Calculated properties

Formula, Symmetry, System, Method, Volume [Å³ per atom], measured
Sn2CdBeSbAs3, Cm, -, SevenNet-0 (machine-learned potential), 27, -
GaYH6, R-3m, -, r2SCAN meta-GGA, 9, -
Zr2S, P-3m1, -, AM05, 20, -
Al3Pt2Y, P6/mmm, -, r2SCAN meta-GGA, 17, -
TlIrBe4, F-43m, -, MS0, 11, -
PbHf4Ge, I422, -, TM, 21, -
HfSeHI, Cm, -, r2SCAN+D3(BJ), 20, -
Mg2Sc2Ag3Zn, P-4m2, -, HSE12s, 19, -
Au5Mn, P-62m, under 6 GPa, MACE-MPA-0 (machine-learned potential), 17, -
GaPt2CaSr, Imm2, -, HSE06 hybrid DFT, 23, -
strontium superoxide, C2/c, -, r2SCAN+D3(BJ)-ATM, 12, -
CsK3H4, I4/mmm, at 3 GPa, CHGNet 0.3.0 (machine-learned potential), 22, -
TaPt3, Pm-3m, -, EAM (force field), 16, TaPt3 (Pmmn): volume 15.39 Å³/atom (diffraction)
AuInSb2, P4mm, -, HSE06 hybrid DFT, 24, -
AlBPSb, P3m1, -, r2SCAN meta-GGA, 20, -
KZrF5, Immm, -, PET-MAD-S 1.6 (machine-learned potential), 20, "KZrF5 (P-1): volume 13.64 Å³/atom (293 K, diffraction)"